Crystal & Space group & Method & Remark & Result & lab value \\
\hline
CdZn3S4 & R3m & DD-r2SCANH & - & calculated band gap 3.25 eV & Cd0.25Zn0.75S (alloy, P63mc): band gap = 3.2 eV (film, optical absorption) \\
ordered V2BSn0.5Ge0.5 & P-6m2, no. 187 & DFT (PBEsol) & without LO-TO splitting & highest optical phonon frequency at Γ 680 cm-1 & - \\
Be2LiGaSe4 & I-42m & r2SCAN meta-GGA & - & hole effective mass (harmonic mean over directions) 0.445 m₀ & - \\
ordered Zr0.5Ti1.5PbO2 & Amm2, no. 38 & MACE-MPA-0 (machine-learned potential) & - & volume 15.0 Å^3/atom & - \\